{"formula": "Hf3Ta5V4", "sg": "I4mm", "xc": "DFT-PBEsol", "B_0 [GPa]": 163}
{"formula": "VAu2", "sg": "I4/mmm", "xc": "PET-OMat-S (machine-learned potential)", "remark": "not the ground state", "volume [Å3/atom]": 17, "measured": "VAu2 (Cmcm): volume = 15.93 Å³/atom (diffraction)"}
{"formula": "Na2YBiSe4", "sg": "P2/m", "xc": "r²SCAN+D3(BJ)-ATM", "volume [Å3/atom]": 26}
{"formula": "Sb3AsO4F4", "sg": "P1", "xc": "HSE06+D3(BJ)", "electron effective mass [mₑ]": 0.71}
{"formula": "TeAsBr", "sg": "P3m1", "xc": "DFT (LDA)", "formation energy [eV/atom]": -0.4}
{"formula": "Mg3YZn4", "sg": "P4/mmm", "xc": "DFT-HSE06", "remark": "doubtful: it includes the strain energy of another functional's geometry", "formation energy [eV/atom]": -0.2}
{"formula": "BaPdCuGa", "sg": "R3m", "case": "+3% biaxial strain in (0001), no Poisson relaxation", "xc": "DFT-HSE06", "DOS within ~0.2 eV of E_F [states/eV per atom]": 0.496, "average Fermi velocity [10⁵ m/s]": 6.088, "energy difference ΔE with respect to the unstrained lattice [meV/atom]": 21.04, "average of the two in-plane principal stresses (tension taken as positive) [GPa]": 4.441}
{"formula": "HfVSe3Te", "sg": "P3m1", "case": "lattice parameters set to HfSnSe3Te values", "xc": "HSE06+D3(BJ)", "magnetic moment [μB per atom]": 0.2}